Calculated properties

[PBE0] tetragonal I2 S1 (P4₂/mnm): computed VBM–CBM gap = 2.38 eV
[LAK] monoclinic B2 C3 Th3 (P2/m): computed VBM–CBM gap = 0.00 eV
[r2SCAN+D3(BJ)] cubic Li1 O3 W1 (Pm-3m): computed VBM–CBM gap = 0.00 eV
[DFT-PBE] cubic Al3 O4 (Fd-3m): computed VBM–CBM gap = 0.00 eV
[HSEsol] trigonal Ga1 N2 Y1 (P3m1): computed VBM–CBM gap = 2.04 eV
[HSEsol] monoclinic ordered Hf₀.₅Ti₀.₅O₂ (P2₁/m): computed VBM–CBM gap = 4.46 eV; vs expt.: Hf0.5Ti0.5O2 (orthorhombic, Pbcn): optical gap 3.42 eV (film, as deposited, indirect allowed transition, XPS Hf:Ti 0.48:0.52, optical absorption)
[DFT (LDA)] anatase TiO₂ (I4₁/amd): computed VBM–CBM gap = 2.04 eV; vs expt.: band gap 3.2 eV (anatase)
[PBE0@PBE] Rb2BrCl (P4/mmm): computed VBM–CBM gap = 6.45 eV
[DFT-PBEsol] trigonal As1 Ga2 In1 Sb2 (P3m1), (11-20) plane strained biaxially by +1%, remaining dimensions unchanged: computed VBM–CBM gap = 0.00 eV
[GW (G0W0@PBE)] B2 CsCl, (001) plane strained biaxially by +1.5%, remaining dimensions unchanged: computed VBM–CBM gap = 7.32 eV; vs expt.: unstrained CsCl (Pm-3m): band gap 8.3 eV
[RPBE] monoclinic ordered Ge₀.₂₅Si₀.₇₅ (Cm), uniaxial strain ∥ [001]: -2%: computed VBM–CBM gap = 0.41 eV
[B3LYP] orthorhombic Ag2 O4 S1 (Fddd), same cell size and shape as Na₂SO₄: computed VBM–CBM gap = 3.46 eV; vs expt.: Ag2 O4 S1 (Fddd): optical gap 3.86 eV (at room temperature, by diffuse reflectance, on a polycrystalline sample)
[PBE+D3(BJ)] trigonal Al1 Ga1 N1 P1 (P3m1), biaxially strained by -0.8% in the (0001) plane: computed VBM–CBM gap = 0.00 eV
[GW (G0W0@PBE)] monoclinic ordered GaP₀.₂₅As₀.₇₅ (Pm): computed VBM–CBM gap = 1.46 eV; vs expt.: GaP0.25As0.75 (alloy, F-43m): band gap 1.72 eV (film, photoluminescence)
[DFT (r2SCAN)] tetragonal ordered Mg₀.₅Zn₀.₅O (P4mm), uniaxial strain ∥ [001]: -0.75%: computed VBM–CBM gap = 2.63 eV; vs expt.: Mg0.5Zn0.5O (alloy): band gap 4.5 eV (film, metastable solid solution)
[DFT-PBEsol] V2O5 (C2/c), on the lattice of Nb2O5: computed VBM–CBM gap = 2.16 eV; vs expt.: unstrained V2O5 (orthorhombic, Pmmn): band gap 2.24 eV (semiconducting state, below transition temperature)
[DFT-PBEsol] TaNb3Co12 (Pmm2), -1.2% uniaxial strain along [010]: computed VBM–CBM gap = 0.00 eV
[PBE0] trigonal Cd1 Hg1 S1 Te1 (P3m1), (0001) plane strained biaxially by -1.5%, remaining dimensions unchanged (remark: doubtful: the run may have ended in a false, metastable or unconverged electronic or spin state): computed VBM–CBM gap = 0.68 eV
[mBJ] trigonal Cu2 Ga1 O4 Y1 (P-3m1): computed VBM–CBM gap = 0.97 eV
[DFT-PBEsol] orthorhombic Ni1 Pt1 Si2 (Pmc2₁), uniaxial strain ∥ [010]: -3.6%: computed VBM–CBM gap = 0.00 eV
[DFT-PBE] cubic Co (Fd-3m): computed VBM–CBM gap = 0.00 eV; vs expt.: Co (phase not stated): band gap 0 eV (a metal, no gap)
[r2SCAN+rVV10] FeNi2O3 (P-3m1), +1.6% biaxial strain in the (10-10) plane (remark: not the ground state): computed VBM–CBM gap = 0.00 eV
[DFT (r2SCAN)] Pt1 Se2, 2D sheet: computed VBM–CBM gap = 1.56 eV
[DFT-PBEsol] hexagonal Cu1 O2 Sc1 (P6₃mc), at p = 2.5 GPa: computed VBM–CBM gap = 0.00 eV; vs expt.: Cu1 O2 Sc1 (phase not stated) at ambient pressure: optical gap 3.3 eV